Simulation summary

With DFT (LDA), we obtain for gray Se an average volume per atom of 23.0 Å3/atom. Experimentally, it has a volume of 26.10 Å³/atom (diffraction).

Calculations on Pd2TiIn [Fm-3m] with DFT-r2SCAN yield an average volume per atom of 16.5 Å3/atom.

Calculations on La₅Si₃ [I4/mcm, no. 140] with DFT (LDA) yield an average volume per atom of 25.9 Å3/atom. Experiment gives La5Si3 (I4/mcm) a volume of 28.05 Å³/atom (diffraction).

Calculations on Tm₂S₃ [Ia3̄, no. 206] with optB86b-vdW yield an average volume per atom of 24.1 Å3/atom. Experiment gives Tm2S3 (Ia-3) a volume of 24.35 Å³/atom (diffraction).

Calculations on C14 YOs2 [P63/mmc] with PET-OMat (a learned potential that was trained on PBE), at its own relaxed structure and not DFT's yield an average volume per atom of 18.2 Å3/atom.

Calculations on B1 RbF with revPBE yield an average volume per atom of 25.6 Å3/atom. Measurements on it find a volume of 22.43 Å³/atom (diffraction).

Calculations on wittichenite Cu₃BiS₃ with PBE0 yield an average volume per atom of 19.9 Å3/atom. When it is measured, the volume is 19.26 Å³/atom (diffraction).

With PET-OMat (a learned potential that was trained on PBE), at its own relaxed structure and not DFT's, we obtain for Co2TiSi [Fm-3m] an average volume per atom of 11.8 Å3/atom.

With PET-OMat (a learned potential that was trained on PBE), at its own relaxed structure and not DFT's, we obtain for hexagonal FeGe [P6/mmm] an average volume per atom of 14.4 Å3/atom. Experiment gives FeGe (P213) a volume of 12.89 Å³/atom (diffraction).

With AM05, we obtain for SrHI₃O₉ [P2₁/c, no. 14] an average volume per atom of 15.2 Å3/atom.

Calculations on chalcocyanite (CuSO₄) with optB88-vdW yield an average volume per atom of 11.6 Å3/atom. Experiment gives it a volume of 11.36 Å³/atom (diffraction).

Calculations on EuTiO3 [Pm-3m] with vdW-DF3-opt2 yield an average volume per atom of 11.8 Å3/atom. Measurements on it find a volume of 11.91 Å³/atom (diffraction).

Calculations on ZrTe3O8 [Ia-3] with HSE06+D3 yield an average volume per atom of 14.5 Å3/atom. As measured, it has a volume of 15.06 Å³/atom (293 K, diffraction).

With LAK, we obtain for double perovskite Ba2MgWO6 [Fm-3m] an average volume per atom of 13.6 Å3/atom. In experiments on it, the volume is 13.35 Å³/atom (diffraction).

With AFQMC, we obtain for ZrSiO4 [I41/amd] (on the r2SCAN structure) (remark: in a supercell of 12 atoms, carried to the infinite crystal by the RPA) an average volume per atom of 10.8 Å3/atom. Experiment gives ZrSiO4 (I41/amd) a volume of 10.90 Å³/atom (diffraction).

Calculations on Cr3Si-type AlNb₃ with DFT-PBEsol yield an average volume per atom of 17.0 Å3/atom.